orthorhombic BaB$_{2}$Se$_{4}$ (Cccm); r²SCAN+rVV10; atomic volume: 24.3 Å³ per atom
monoclinic Ba$_{2}$Pd$_{2}$Cu (C2/c); r²SCAN; atomic volume: 25.5 Å³ per atom
NiCu2Au (Pmmm); r²SCAN; atomic volume: 12.7 Å³ per atom
Co3Rh2 (Immm); r²SCAN; atomic volume: 12.4 Å³ per atom
BaAgAl (C2/m); r²SCAN; atomic volume: 29.3 Å³ per atom
cubic TiMn$_{4}$Sn (F$\bar{4}$3m); r²SCAN; atomic volume: 14.6 Å³ per atom
cubic Sc$_{4}$Fe$_{7}$Ge$_{6}$ (Im$\bar{3}$m); r²SCAN; atomic volume: 14.8 Å³ per atom
Na2AgNbSe4 (I-42m); r²SCAN; atomic volume: 24.4 Å³ per atom
orthorhombic Sr$_{2}$BiSe$_{4}$ (Pbam); r²SCAN+rVV10; atomic volume: 29.6 Å³ per atom
hexagonal Ta$_{2}$Co$_{3}$Ga (P6$_{3}$/mmc); r²SCAN; atomic volume: 13.6 Å³ per atom
tetragonal MnAg$_{3}$Au$_{12}$ (P4/mmm); r²SCAN; atomic volume: 17.3 Å³ per atom
trigonal Cs$_{2}$GdScS$_{4}$ (P$\bar{3}$m1); r²SCAN+rVV10; atomic volume: 27.3 Å³ per atom
monoclinic La$_{2}$IrSn$_{2}$ (C2/m); r²SCAN; atomic volume: 27.3 Å³ per atom
TiFe6Ge6 (P6/mmm); r²SCAN; atomic volume: 13.6 Å³ per atom [observed: volume 13.37 Å³/atom (diffraction)]
trigonal Er$_{2}$CI$_{2}$ (P$\bar{3}$m1); r²SCAN+rVV10; atomic volume: 26.1 Å³ per atom
post-perovskite sodium magnesium fluoride; r²SCAN; atomic volume: 10.9 Å³ per atom [observed: NaMgF3 (Pnma): volume 11.28 Å³/atom (diffraction)]